First-principles data

When a 2D form of monoclinic BiRhBr6 in C2, No. 5 (number of layers: 2) is calculated with TM, the ionization energy is 6.33 eV. We ran HSE on tetragonal RuRh2Pt in I-4m2, No. 119 and found that its density of states within about 0.2 eV of the Fermi energy is 0.899 states/eV per atom and its ⟨vF⟩ is 5.669 10⁵ m/s. When tetragonal Cs2TcBr4I2 in I4/mmm, No. 139 is calculated with GGA-PBEsol, the V/N is 34.2 A^3/atom. We ran PET-OMat-S (machine-learned potential) on an aluminum substitutional on gallium in orthorhombic GeGa2O4 in Ama2, No. 40 (1 of 12 replaced) and found that its substitution energy is -2.91 eV. When an iodine substitutional on chlorine (site 2 of 3) in triclinic TiN3Cl3 in P-1, No. 2 (1 of 12 replaced) is calculated with HSE06+D3(BJ), the substitution energy is 0.91 eV. We ran PET-OMat-S (machine-learned potential) on Ti8CuNi2Pt in I4/mmm and found that its vt (polycrystal) is 2.739 km s⁻¹ and its Debye characteristic temperature from elastic data is 369.1 K. When Ga substituting for Zn in HgZnS2 in I-42d (1 in 8) is calculated with HSE (remark: doubtful: it includes the strain energy of another functional's geometry), the substitution energy is 1.14 eV. When trigonal ordered Ga0.5Al0.5P0.5As0.5 in P3m1, No. 156 is calculated with GW (G0W0@r2SCAN), the computed electronic band gap is 1.96 eV. When CuTa2O6 in Immm is calculated with HSE (remark: doubtful), the computed largest energy gap near the Fermi level is 3.017 eV. Experiment gives CuTa2O6 (phase not stated) a band gap of 2.4 eV. When tetragonal Ba2Rh in P4_2/mnm, No. 136 is calculated with GGA-PBEsol, the V/N is 38.4 A^3/atom. When tetragonal TaNb4CN4 in I4mm, No. 107 is calculated with r2SCAN-L (remark: doubtful: the average over energy may be far from the value at the Fermi level itself, and can even change the other way), the density of states within about 0.4 eV of the Fermi energy is 0.398 states/eV per atom. When rhombohedral ordered RhAsTe0.75Se0.25 in R3, No. 146 is calculated with PET-OMAD-S (machine-learned potential), the K0 is 127 GPa. We ran GGA-PBEsol on a cobalt substitutional on iridium in tetragonal La2IrPd in P4/mmm, No. 123 (1 of 8 replaced) and found that its density of states within about 0.4 eV of the Fermi energy is 0.631 states/eV per atom. We ran TASK on monoclinic Ag2InGaGeO6 in C2, No. 5 and found that its conduction-band effective mass is 0.40 m_e. When the (10-10) surface of Zr3MnAl3Si2 in P-62m (17.0 Å film) is calculated with GGA-PBEsol, the density of states within about 0.2 eV of the Fermi energy is 0.525 states/eV per atom. When orthorhombic Sc5Sb4Bi in Immm, No. 71 is calculated with PET-OMat-S (machine-learned potential), the Hill shear modulus is 30.25 GPa, the Young's modulus E in the Hill approximation is 77.93 GPa and the Poisson's ratio (Hill) is 0.288. We ran r2SCAN+SOC on a silver substitutional on copper in tetragonal RuIrCuAl in P4mm, No. 99 (1 of 8 replaced) and found that its substitution energy is 1.23 eV. When a sulfur substitutional on chlorine (4-fold site) in orthorhombic KCdCl3 (potassium trichlorocadmate) in Imma, No. 74 (1 of 18 replaced) is calculated with HSE, the computed largest energy gap near the Fermi level is 1.976 eV, the computed HOMO-LUMO energy gap ΔEHL is 1.976 eV, the total spin magnetic moment of the cell is 1 Bohr magnetons and the largest local magnetic moment (spin contribution) is 0.700 Bohr magnetons. We ran r²SCAN on tetragonal TiV2Pt9 in P4/mmm, No. 123 and found that its density of states within about 0.4 eV of the Fermi energy is 0.711 states/eV per atom, its near-EF spin polarization is 50.54 % and its largest local magnetic moment (spin contribution) is 1.818 Bohr magnetons. We ran WC on orthorhombic Zr4AlN2 in Cmcm, No. 63 and found that its density of states within about 0.4 eV of the Fermi energy is 0.420 states/eV per atom. We ran r2SCAN+SOC on Ir substituting for Al in Co2AlSi2 in P-3m1 (1 in 6) (remark: doubtful: it includes the strain energy of another functional's geometry) and found that its substitution energy is 2.27 eV. When monoclinic ordered Sc0.1In0.3Ga0.2Al0.4N in C2, No. 5 is calculated with MS0 (remark: doubtful), the harmonic average of the effective mass of holes over crystal directions is 0.941 m_e. We ran r2SCAN+SOC on Hg substituting for Al (2-fold site) in FeAl5 in I4/mcm (1 in 40) and found that its substitution energy is 0.99 eV. We ran HSE on a (311)-oriented surface of cubic dicalcium stannide in Fm-3m, No. 225 (11.3 Å thin film) (remark: doubtful: it includes the strain energy of another functional's geometry) and found that its E_surf is 0.99 J m⁻². When the neutral tellurium vacancy (site 1 of 3) in trigonal ordered W0.5Mo0.5S1.25Te0.75 in P3m1, No. 156 (supercell size: 48 atoms, reference: pure elements) is calculated with MS1 (remark: doubtful: it includes the strain energy of another functional's geometry), the energy of formation is 1.86 eV. When a 2D form of monoclinic LiTlCl4 in C2/m, No. 12 (1 ML) is calculated with LDA, the conduction-band effective mass is 0.64 m_e. We ran r2SCAN+rVV10 on a platinum substitutional on iron in tetragonal FeGa5 in I4/mcm, No. 140 (1 of 8 replaced) and found that its density of states within about 0.4 eV of the Fermi energy is 0.400 states/eV per atom, its near-EF spin polarization is -38.39 %, its total spin magnetic moment of the cell is 10.47 Bohr magnetons and its largest local magnetic moment (spin contribution) is 1.873 Bohr magnetons. We ran r2SCAN+D3(BJ) on neutral interstitial hydrogen in hexagonal SrMg5 in P6/mmm, No. 191 (72-atom simulation cell, Mg-rich chemical potentials) (remark: doubtful: it includes the strain energy of another functional's geometry) and found that its energy of formation is -0.27 eV. We ran r²SCAN on Sn4Ge4Se7S5 in P1 (remark: doubtful: it includes the strain energy of another functional's geometry) and found that its enthalpy of formation is -0.40 eV/atom. We ran r²SCAN on monoclinic RbAg3Se2 in C2/m, No. 12 and found that its V/N is 25.1 A^3/atom. Experiment gives RbAg3Se2 (C2/m) a volume of 24.75 Å³/atom (diffraction). We ran r²SCAN on a (11-20)-oriented surface of trigonal Sn3Ge4C in P3m1, No. 156 (4.0 Å thin film) and found that its density of states within about 0.2 eV of the Fermi energy is 0.479 states/eV per atom. When a beryllium substitutional on oxygen in O1-nickel(IV) oxide (1 of 18 replaced) is calculated with rev-vdW-DF2, the total spin magnetic moment of the cell is 1.999 Bohr magnetons and the largest local magnetic moment (spin contribution) is 0.553 Bohr magnetons.